formula	space group	case	functional	result	expt.
CaThGe3	Immm	-	r2SCAN meta-GGA	atomic volume 24 A^3/atom	-
BaPtHg	P4/nmm	-	a learned potential, on a structure that the potential relaxed and DFT didn't	MLIP-relaxed volume (no DFT relaxation) 26.55 A^3/atom; MLIP formation energy (MLIP-relaxed structure, no DFT relaxation) -0.553 eV/atom; ML-potential decomposition energy (negative if stable, structure relaxed by the potential and not by DFT) 138 meV per atom	-
(100)-oriented BaNiP surface	Pnma	no spin	r2SCAN meta-GGA	E_surf 0.8 J/m²	-
ZnTe–CdTe alloy (10% CdTe) doped with P to 10^19 cm⁻³, grown at 950 °C, anion share 0.15 and a hydrogen partial pressure of 10^0 bar, with a post-growth anneal at 400 °C	-	-	HSE (33% exact exchange) defect energies in mass action	log₁₀ of the valence-band hole concentration in cm⁻³ 18.99; log10(compensating charge concentration [cm^-3]) 17.43; dopant supersaturation -0.268 eV	-
Re2C	P63/mmc	-	r2SCAN meta-GGA	magnetic moment per atom 0.0 μB/atom	-
Nb2CCl2	R-3m	-	rev-vdW-DF2	calculated energy gap 0.0 eV	Nb2CCl2 (MXene): band gap 0 eV (a metal, no gap)
TlTmTe2	R-3m	-	r2SCAN+rVV10	formation energy per atom -1.2 eV/atom	-
half-Heusler ZrPdPb	-	-	HSE06 hybrid DFT	calculated minimum direct band gap 1.40 eV	-
SnSb2Te4	R-3m	-	r2SCAN+rVV10	atomic volume 33 A^3/atom	volume 31.94 Å³/atom (diffraction)
ordered Cd0.2Zn0.8Cl2	P42/n	-	r2SCAN+rVV10	theoretical density 3.29 g cm⁻³; formation energy ΔEcp relative to the most competing phases 22 meV per atom; cohesive energy of the solid 2.81 eV/atom	-
ZnTe, doped with 10^18.3 cm⁻³ P, grown at 1000 °C with anion share 0.2	-	-	r2SCAN	log₁₀ of the valence-band hole concentration in cm⁻³ 18.30; log10(compensating charge concentration [cm^-3]) 13.06; log10 of the solid solubility limit in atoms/cm³ 20.45; dopant supersaturation -1.11 eV	-
SrGaC3	P6/mmm	-	r2SCAN meta-GGA	theoretical density 4.22 g cm⁻³; formation energy ΔEcp relative to the most competing phases -52 meV per atom; cohesive energy of the solid 5.78 eV/atom; DOS at the Fermi level 0.23 per eV per atom	-